Calculated properties

1. SiGe7 in Pmm2: DFT (LDA) V/N 21.5 A^3/atom
2. NbSi3C4 in P3m1: DFT (r2SCAN) V/N 11.4 A^3/atom
3. W2CrS6O3 in Cmmm: hybrid DFT (HSE06) largest local magnetic moment (spin contribution) 3.117 μB
4. La2ScAl3O9 in Cmmm: DFT-PBE a-axis lattice constant 5.336 angstrom, lattice parameter b 15.94 angstrom, unit-cell parameter c 3.770 angstrom, calculated density 5.674 g/cm3, average nearest-neighbor distance ⟨dNN⟩ 2.020 angstrom, d_min(Sc–first shell) 2.528 angstrom
5. Heusler ZrCo2Sn: DFT-PBEsol magnetic moment per atom 0.50 μB/atom; vs measured: saturation moment per atom = 0.41 μB
6. indium telluride (InTe), nanosheet, constrained to the InSe lattice: HSE06@PBE theoretical band gap Eg 1.80 eV
7. zirconium titanium oxide (ZrTiO4) in I-4m2, ε = +3% along [001], all other strain components zero: CHGNet 0.3.0 (machine-learned potential) minimum optical phonon frequency ω_min at the Γ point (imaginary modes negative) -229.3 cm⁻¹
8. AuSbSeTe in P3m1: DFT-PBE V/N 26.3 A^3/atom
9. YScIn2N4 in R-3m, -4.5% uniaxial strain along [11-20], other dimensions held: DFT (r2SCAN) theoretical band gap Eg 1.94 eV
10. Ag2Cu2Al intermetallic in R3m: DFT-PBEsol a-axis lattice constant 2.780 angstrom, unit-cell parameter c 32.26 angstrom, calculated density 8.533 g/cm3, average nearest-neighbor distance ⟨dNN⟩ 2.606 angstrom, d_min(Cu–first shell) 2.507 angstrom, distance from copper to the furthest atom in its first coordination sphere 2.780 angstrom
11. cesium rhenium phosphide (CsRe2P2) in I4/mmm, constrained to the CsMn2P2 lattice: DFT-PBEsol (remark: without LO-TO splitting) top zone-centre optical mode 421 cm⁻¹
12. MgRu6As2P2 in Amm2, under biaxial strain of -1% in the (001) plane: PET-MAD-S 1.6 (machine-learned potential) strain energy per atom 3.169 meV/atom, average of the two in-plane principal stresses (tension taken as positive) -3.588 GPa
13. Cu4CdCaSn2S8 in P-42m: DFT-PBEsol (remark: doubtful: the gap is so narrow that the bands may be inverted) me* 0.07 mₑ
14. Co in Fm-3m: DFT-PBE D(E) averaged from about 0.2 eV below to about 0.2 eV above EF 1.127 states/eV per atom, mean magnitude of the group velocity on the Fermi surface 3.789 10⁵ m/s, electron spin polarization in an energy window around EF -73.56 %, largest local magnetic moment (spin contribution) 1.661 μB; vs measured: Co (cubic close-packed (fcc), nanocrystalline, Fm-3m): ordered moment = 1.8 μB (film, 21.6 nm, for Co, 300 K, SQUID magnetometry)
15. Ge2SSe, nanosheet: DFT (LDA) electron affinity 3.58 eV
16. lead zirconium tin oxide (Pb2ZrSnO6) in P4/mmm: HSE06@PBE theoretical band gap Eg 3.57 eV